HSE gives a (100)-oriented surface of tetragonal CdNa2GeO4 [I-4, No. 82] (5.1 Å slab) a theoretical smallest direct gap of 3.301 eV. HSE gives the (100) surface of BaCa3Pd [I4mm] (5.7 Å film) (remark: doubtful: the gap is so narrow that the bands may be crossed or inverted) a theoretical smallest direct gap of 0.120 eV. HSE12s predicts that the (010) surface of alpha-PbO2 [Pbcn] (14.8 Å film) has a theoretical smallest direct gap of 1.249 eV. HSE gives a (110)-oriented surface of orthorhombic bismuth niobate [Cmc21, No. 36] (3.8 Å slab) a theoretical smallest direct gap of 4.401 eV. In the lab, BiNbO4 (P-1) shows an optical gap of 3.36 eV (at an unstated temperature, by diffuse reflectance, on a polycrystal). HSE predicts that a 2D form of rhombohedral Pb2BaC2O6F2 [R-3m, No. 166] (2 ML) has a theoretical smallest direct gap of 5.317 eV. r²SCAN gives tetragonal Si4CGe3 [I-42m, No. 121] a theoretical smallest direct gap of 0.463 eV. HSEsol predicts that a 2D form of orthorhombic Si2Se [Cmcm, No. 63] (1 monolayer) has a theoretical smallest direct gap of 0.662 eV. HSE predicts that a (110)-oriented surface of monoclinic Rb2Te5 [C2/m, No. 12] (6.7 Å slab) has a theoretical smallest direct gap of 1.774 eV. LDA gives a (100)-oriented surface of tetragonal K3OBr [P4/mbm, No. 127] (14.5 Å slab) a theoretical smallest direct gap of 0.737 eV. HISS predicts that a (111)-oriented surface of cubic PtK2 [Fm-3m, No. 225] (8.6 Å slab) has a theoretical smallest direct gap of 2.401 eV. HSE12 gives a (11-20)-oriented surface of rhombohedral hafnium(IV) nitride [R-3m, No. 166] (6.8 Å slab) a theoretical smallest direct gap of 2.520 eV. In experiments on bulk Hf3N4 (I-43d), the band gap is 1.8 eV (at an unstated temperature, by x-ray absorption and emission). HSE gives a (010)-oriented surface of monoclinic SnPb4S5 [C2/m, No. 12] (8.3 Å slab) a theoretical smallest direct gap of 1.853 eV. HSE predicts that hexagonal strontium telluride [P63/mmc, No. 194] has a theoretical smallest direct gap of 2.907 eV. In experiments on SrTe (Fm-3m), the smallest direct gap is 3.6 eV (optical spectroscopy). sX-LDA gives the (11-20) surface of AcTlSe2 [R-3m] (6.8 Å film) a theoretical smallest direct gap of 1.080 eV. HSE gives a (110)-oriented surface of cubic CaBa2TeO6 [Fm-3m, No. 225] (11.8 Å slab) a theoretical smallest direct gap of 3.806 eV. r²SCAN predicts that Cs2AgAuCl2Br4 [I4/mmm] has a theoretical smallest direct gap of 0.712 eV. r²SCAN gives a (010)-oriented surface of monoclinic SnCdPb3Te5 [Cm, No. 8] (9.0 Å slab) a theoretical smallest direct gap of 1.210 eV. HSEsol predicts that monoclinic ordered Cs0.5Rb0.5SbS2 [C2, No. 5] has a theoretical smallest direct gap of 2.588 eV and a hole mass (harmonic mean over directions) of 1.720 m_e. HISS gives a (110) film of Pb3SnSe4 (about 12 Å thick ({100} on the underlying cubic axes)) a theoretical smallest direct gap of 1.290 eV. HSE gives the (11-20) surface of Ga3AlPSb3 [P3m1] (10.5 Å film) a theoretical smallest direct gap of 1.558 eV. HISS gives a 2D form of rhombohedral SnCu2Cl6 [R3, No. 146] (2 ML) a theoretical smallest direct gap of 3.051 eV and a hole mass (harmonic mean over directions) of 1.595 m_e. HSEsol+SOC gives a (100)-oriented surface of orthorhombic Pb3S2Se [Immm, No. 71] (10.5 Å slab) (remark: doubtful: the gap is so narrow that the bands may be crossed or inverted) a theoretical smallest direct gap of 0.047 eV. r²SCAN gives a (11-20)-oriented surface of trigonal CuNaBrI [P3m1, No. 156] (8.7 Å slab) a theoretical smallest direct gap of 2.398 eV. HSE06@PBE gives the (110) surface of Zn2CdS3 [Cmc21] (11.7 Å film) a theoretical smallest direct gap of 3.177 eV.